First-principles data

Calculations on Sr<sub>3</sub>La<sub>2</sub>As<sub>4</sub> (Cmcm, #63) with r2SCAN meta-GGA yield a volume per atom of 32.4 A^3/atom.
With derived from evGW0 from r²SCAN and from G₀W₀@r²SCAN, we obtain for Hf<sub>2</sub>ON<sub>2</sub> (P1, #1) a band gap increase from G0W0 to evGW0 of 0.11 eV.
With r2SCAN meta-GGA, we obtain for CdFe2Te4 (Pmn21) a heat of formation of -0.15 eV/atom.
Calculations on Fe<sub>3</sub>Co<sub>3</sub>Si<sub>2</sub> (R3m, #160) with r²SCAN+DMFT at 600 K with a fixed double counting yield a magnetic-ion share of the DMFT DOS at the gap edge where that share is smaller (0 if gapless or if a wide band sets the gap) of 0.00 % and a DMFT average long-lived local moment per Fe atom of 1.85 μB.
Calculations on HfCrSn<sub>2</sub> (P4/nmm, #129) with r2SCAN meta-GGA yield a highest magnetic moment on any atom of 3.48 μB, a spontaneous magnetization of 0.00 T, an absolute value of the spin polarization at E<sub>F</sub> of 0.00 % and a lowest energy among non-FM spin configurations, referenced to FM of -293 meV per magnetic atom.
With r2SCAN meta-GGA, we obtain for Cs<sub>3</sub>Mn<sub>3</sub>InAsF<sub>9</sub> (I-42m, #121) a density of 5.12 g cm⁻³, an energy above the convex hull of competing phases of 42 meV atom⁻¹ and an atomization energy per atom of 4.10 eV/atom.
Calculations on the (111) surface of Cs2Sn2Se3 (P213) with r2SCAN meta-GGA yield a surface formation energy of 0.14 J m-2.
With HSE06 hybrid DFT, we obtain for PbRu2O6 (P-31m) a magnetic moment per atom of 0.00 μB/atom.
Calculations on the (100) surface of BeCN2 (I-4m2) with r2SCAN meta-GGA yield an IP of 6.32 eV.
Calculations on MgTi<sub>2</sub>Au (P4/mmm, #123) with r2SCAN meta-GGA yield a density of 7.46 g cm⁻³, an energy above the convex hull of competing phases of 113 meV atom⁻¹, an atomization energy per atom of 3.91 eV/atom and a DOS at E<sub>F</sub> of 0.71 per eV per atom.
Calculations on NiUO<sub>4</sub> (I4<sub>1</sub>md, #109) with r²SCAN+U yield a maximum altermagnetic spin splitting of 0.40 eV, an average altermagnetic (AM) splitting of opposite-spin bands of 0.058 eV and an energy of the lowest non-altermagnetic order relative to the lowest altermagnetic order of 0.4 meV per magnetic atom.
Calculations on Mn<sub>6</sub>MoReN<sub>8</sub> (F-43m, #216) with r2SCAN meta-GGA yield a heat of formation of -0.51 eV/atom.
Calculations on NiCrO4 (Cmcm) with r²SCAN+U yield a calculated electronic band gap of 2.20 eV.
With r²SCAN+U, we obtain for CuFeRh<sub>2</sub>O<sub>5</sub> (P6<sub>3</sub>/mmc, #194) a volume per atom of 11.3 A^3/atom.
In experiments on VN (Fm-3m), the formation enthalpy is -52 kcal/mol (298 K). With r2SCAN meta-GGA, we obtain for VN (R-3m) a heat of formation of -1.32 eV/atom.
As measured, Rh2MnGe (Fm-3m) has a saturation moment per atom of 1.155 μB (saturation magnetisation). With r2SCAN meta-GGA, we obtain for Heusler Rh<sub>2</sub>MnGe (Fm-3m, #225) a highest magnetic moment on any atom of 3.87 μB, a spontaneous magnetization of 1.06 T, an absolute value of the spin polarization at E<sub>F</sub> of 83 % and a lowest energy among non-FM spin configurations, referenced to FM of 145 meV per magnetic atom.